Simulation summary

1. wurtzite ZnO [P63mc]: B3LYP theoretical band gap 2.78 eV [measured: band gap 3.2 eV (wurtzite)]
2. Ba<sub>2</sub>SnTe<sub>3</sub> [C2/m, no. 12]: DFT-HSE06 theoretical band gap 2.21 eV
3. SnHgTl2Te4 [I-42m]: DFT-r2SCAN theoretical band gap 0.46 eV
4. Pb3O4 [Pbam]: DFT-HSE06 theoretical band gap 1.87 eV [measured: Pb3O4 (red lead, P42/mbc): band gap 2.25 eV]
5. Tm2O2S [P-3m1]: DFT-HSE06 (remark: 4f levels left out) theoretical band gap 4.16 eV
6. MgGa<sub>2</sub>PbAs<sub>4</sub> [I-42m, no. 121]: DFT-HSE06 theoretical band gap 0.72 eV
7. Pt3Se4 [R-3m]: DFT-HSE06 theoretical band gap 0.00 eV
8. CuAlTe<sub>2</sub> [I-42d, no. 122]: DD-r²SCANH with spin-orbit coupling theoretical band gap 2.20 eV [measured: band gap 2.06 eV]
9. CaMg3Si4O12 [C2]: DFT-HSE06 theoretical band gap 6.70 eV
10. Ta<sub>2</sub>Mo<sub>2</sub>O<sub>11</sub> [R-3m, no. 166]: DFT-HSE06 theoretical band gap 4.06 eV
11. Mg<sub>2</sub>In<sub>2</sub>Te<sub>5</sub> [C2, no. 5]: DD-r²SCANH with spin-orbit coupling theoretical band gap 2.15 eV
12. ZnBe<sub>3</sub>Te<sub>4</sub> [I-42m, no. 121]: r²SCAN+rVV10 theoretical band gap 2.32 eV
13. YB2C2 [P4/mbm]: DFT-r2SCAN theoretical band gap 0.00 eV [measured: band gap 0 eV (a metal, no gap)]
14. MgBeTe<sub>2</sub> [I-42d, no. 122]: DFT-HSE06 theoretical band gap 2.86 eV
15. TaMoN [P4/nmm]: DFT-r2SCAN theoretical band gap 0.00 eV
16. TiTa<sub>3</sub> [Immm, no. 71]: DFT-r2SCAN theoretical band gap 0.00 eV
17. Cr3BO6 [Pnma]: DFT-HSE06 theoretical band gap 4.20 eV
18. Ho<sub>2</sub>S<sub>3</sub> [R-3c, no. 167]: r²SCAN+rVV10 (remark: 4f levels left out) theoretical band gap 2.86 eV [measured: Ho2S3 (monoclinic, P21/m): band gap 2.58 eV]
19. ThHf<sub>2</sub>N<sub>4</sub> [Cmcm, no. 63]: HSE06 with spin-orbit coupling theoretical band gap 0.38 eV
20. AgMg<sub>2</sub>AlS<sub>4</sub> [I-42m, no. 121]: HSE06+D3 theoretical band gap 3.69 eV
21. Cu2InGaS4 [I-42m]: DFT-HSE06 theoretical band gap 1.43 eV
22. Sn<sub>2</sub>S<sub>3</sub> [P-3m1, no. 164]: rev-vdW-DF2 theoretical band gap 0.00 eV [measured: Sn2S3 (Pnma): band gap 1.1 eV (single crystal, 300 K, indirect, XPS and IPES)]
23. CNAS (Ca<sub>3</sub>Al<sub>3</sub>NbSi<sub>2</sub>O<sub>14</sub>): DD-r²SCANH with spin-orbit coupling theoretical band gap 7.33 eV
24. Rb<sub>4</sub>In<sub>2</sub>S<sub>5</sub> [P-1, no. 2]: DFT-HSE06 theoretical band gap 3.15 eV
25. MnGa<sub>4</sub>O<sub>8</sub> [C2/m, no. 12]: DFT-HSE06 theoretical band gap 3.30 eV
26. AgAlSiTe<sub>4</sub> [I-4, no. 82]: DFT-HSE06 theoretical band gap 1.91 eV
27. monoclinic LiYO<sub>2</sub>: DFT-r2SCAN theoretical band gap 4.84 eV
28. ZnIn<sub>2</sub>SnP<sub>4</sub> [I-42m, no. 121]: r²SCANh theoretical band gap 1.60 eV
29. Ir3PrB2 [P6/mmm]: DFT-r2SCAN (remark: 4f levels left out) theoretical band gap 0.00 eV
30. Ca<sub>3</sub>Cu<sub>2</sub>O<sub>5</sub> [Immm, no. 71]: r²SCAN+U theoretical band gap 1.52 eV
31. Ti3Ga3C [Fd-3m]: DFT-r2SCAN theoretical band gap 0.00 eV
32. BaSiF6 [R-3m]: DFT-HSE06 theoretical band gap 10.16 eV